crystal, space group, system, theory, remark, result, experimental value
LiInO2, I41/amd, +3% biaxial strain in the (001) plane, WC, doubtful, hole mass (harmonic mean over directions) 1.341 m_e, -
Ga3AlO6, Cm, -, HSEsol, -, computed band gap 4.22 eV, "Al0.5Ga1.5O3 (alloy, monoclinic beta, C2/m): band gap = 5.15 eV (film, XPS energy loss onset)"